Calculated properties

According to PBE0@PBE, a MgZn$_2$SeTe$_2$(1 0 0) slab (Imm2, #44) (6.4 Å thick) has an electron affinity of 3.02 eV.

According to RPBE+SOC, a sheet of alpha-SnSe (Pnma) (1 layer) has an electron affinity of 3.20 eV. In the lab, SnSe (orthorhombic (GeS-type, Pnma)) shows an electron affinity of 4.03 eV ((100) face, photoemission plus optical absorption).

At the PBEsol level, the (010) surface of In4P3As (Cm) (8.4 Å film) shows an electron affinity of 3.92 eV.

According to r²SCAN, an ilmenite-type LiNbO$_3$(0001) slab (R$\bar{3}$, #148) (18.9 Å thick) has an electron affinity of 2.57 eV. When LiNbO3 (R3c) is measured, the electron affinity is 1.5 eV.